DFT results

formula & symmetry & system & measured & functional & remark & result \\
\hline
GeZnSSe & P-6m2 & at 1.5 GPa & - & LDA & doubtful: the gap is so narrow that the bands may be crossed or inverted & calculated band gap 0.10 eV \\
ordered Hf0.5Ti0.5N & P4/mmm & +3.6% shear strain between [100] and [001] & - & r²SCAN & - & mean distance to the nearest neighbour 2.198 Å; shortest distance from Hf to its first shell of neighbours 2.198 Å; longest distance from Hf to its first shell of neighbours 2.200 Å \\
CuFeMn2O6 & R3 & - & - & GGA-PBEsol & - & largest spin moment on one atom 3.331 μB \\
Pd4Se3S5 & R3 & -0.8% biaxial strain in the (0001) plane & - & r²SCAN & - & density of states within about 0.4 eV of the Fermi level 0.563 states/eV per atom; energy relative to the unstrained cell 1.033 meV/atom; mean in-plane stress, positive in tension -1.089 GPa \\
SrSnBr4 & P4/nmm & - & - & optB88-vdW & - & mean electron effective mass 0.52 m_e \\
Pt7NiGe2Si6 & Pm & - & - & LDA & - & density of states within about 0.4 eV of the Fermi level 0.264 states/eV per atom \\
FePtPdNi & Pmmm & - & - & BLYP & doubtful: it includes the strain energy of another functional's geometry & formation energy -0.12 eV/atom \\
PbZnF4 & Cmc21 & - & - & HSE06@PBE & - & calculated band gap 6.19 eV \\
SiO2 & I4/mcm & - & SiO2 (P3121): volume 12.58 Å³/atom (diffraction) & rev-vdW-DF2 & - & volume 12.7 Å³/atom \\
LuBiGa2O6 & P4/mmm & - & - & MACE-MPA-0 (machine-learned potential) & - & lowest optical phonon at the zone centre (negative if imaginary) -203.0 cm⁻¹ \\
Sc2Ga2YN5 & I-4m2 & - & - & HSEsol & - & calculated band gap 2.95 eV \\
MgMnF4 & Cmmm & +2% uniaxial strain along [010] & - & RPBE & - & largest spin moment on one atom 4.676 μB; energy relative to the unstrained cell 2.335 meV/atom; uniaxial stress, positive in tension 2.743 GPa \\
Ni3Cu4 & C2/m & +0.5% uniaxial strain along [010] & - & GGA-PBE & doubtful & density of states within about 0.2 eV of the Fermi level 0.828 states/eV per atom; spin polarisation near the Fermi level -22.52 % \\
ordered Mg0.5Cd0.5HfO3 & R3 & - & - & PBE0@PBE & - & calculated smallest direct gap 6.140 eV \\
2H-SiC & P63mc & +1.5% shear strain between [1-100] and [0001] & unstrained SiC (3-layer polytype, F-43m): highest zone-centre phonon 795 cm⁻¹ (Raman) & GGA-PBEsol & without LO-TO splitting & highest zone-center phonon frequency 826 cm-1 \\
PtIn4 & Im-3m & - & - & LDA & - & longitudinal speed of sound in a polycrystal 3.615 km/s; transverse speed of sound in a polycrystal 1.818 km/s; elastic Debye temperature 210.1 K \\
ordered In0.5Ga0.5P0.5As0.5 & Cm & +0.75% uniaxial strain along [010] & - & GGA-PBEsol & - & energy relative to the unstrained cell 0.372 meV/atom; uniaxial stress, positive in tension 0.712 GPa \\
ZnSnO3 & C2/m & - & - & GGA-PBE & - & formation energy -1.50 eV/atom \\
ordered Cd0.5Zn0.5Se & P3m1 & - & - & r2SCAN+D3(BJ) & - & formation energy -0.75 eV/atom \\
PdCuNiSn & Pmm2 & - & - & GGA-PBEsol & - & density 10.27 g/cm³; mean distance to the nearest neighbour 2.656 Å; lattice constant a 4.364 Å; lattice constant b 5.431 Å; lattice constant c 4.739 Å; mean distance from the Pd site to its 12 nearest neighbours 2.711 Å \\
WHf2SiO8 & P3m1 & at 2 GPa & - & GGA-PBEsol & - & change in volume -2.019 % \\
BaCaAs & I4/mmm & - & - & LDA & - & formation energy -0.85 eV/atom \\
Ti2CrN3 & P-3m1 & - & - & GGA-PBEsol & - & net magnetic moment 0.32 μB/atom \\
WCu & P4/nmm & +1.6% biaxial strain in the (100) plane & - & GGA-PBEsol & - & density of states within about 0.2 eV of the Fermi level 0.591 states/eV per atom; mean Fermi velocity 3.702 10⁵ m/s; energy relative to the unstrained cell 6.119 meV/atom; mean in-plane stress, positive in tension 4.261 GPa \\
Li2SnN2 & P-3m1 & +1.5% uniaxial strain along [0001], other dimensions held & - & GGA-PBE & - & mean electronic relative permittivity 6.230; long-wavelength refractive index (mean over directions) 2.496; birefringence (extraordinary less ordinary index) -0.282 \\
CoAl3 & Pm-3m & +1.5% uniaxial strain along [111] & - & CHGNet 0.3.0 (machine-learned potential) & without LO-TO splitting & highest zone-center phonon frequency 350 cm-1 \\
tetragonal PbTiO3 & - & +1% biaxial strain in the (001) plane & - & GGA-PBEsol & - & hole mass (harmonic mean over directions) 0.473 m_e \\
Sr2ZrRuO6 & C2/m & +0.75% uniaxial strain along [100] & - & GGA-PBE & - & volume 13.4 Å³/atom \\
MgCd2Zn3O6 & Cm & at 5 GPa & - & HSE06@PBE & - & calculated smallest direct gap 2.163 eV \\
Sr2CuO3 & Immm & +1.5% uniaxial strain along [010], other dimensions held & - & r²SCAN & - & mean distance to the nearest neighbour 2.144 Å; shortest distance from Cu to its first shell of neighbours 1.942 Å; longest distance from Cu to its first shell of neighbours 1.996 Å \\
MoFeCu2 & Pmmm & on the lattice of MoFePt2 & - & GGA-PBEsol & - & density of states within about 0.4 eV of the Fermi level 0.967 states/eV per atom; largest spin moment on one atom 2.624 μB \\
ScCu2InO4 & C2/m & - & - & B3LYP+D3(BJ)-ATM & - & calculated band gap 2.97 eV \\